- K2NiF4-type Ba2ZrO4: DFT (r2SCAN) volume 16.9 A^3/atom; vs measured: volume 17.16 Å³/atom (diffraction)
- K6FeSi8 in P-1, #2: DFT (r2SCAN) volume 30.4 A^3/atom